{"compound": "Sc7Ir2S2", "space_group": "Imm2", "method": "r2SCAN+rVV10", "volume per atom [Å^3/atom]": 19.1}
{"compound": "Ta11NbN12", "space_group": "R32", "method": "DFT-r2SCAN", "volume per atom [Å^3/atom]": 10.8}
{"compound": "chalcopyrite copper indium selenide", "method": "DFT-HSE06", "volume per atom [Å^3/atom]": 24.9, "measured": "volume 24.30 Å³/atom (293 K, diffraction)"}
{"compound": "CaTi5O11", "space_group": "Pnma", "method": "r2SCAN+U", "volume per atom [Å^3/atom]": 11.9}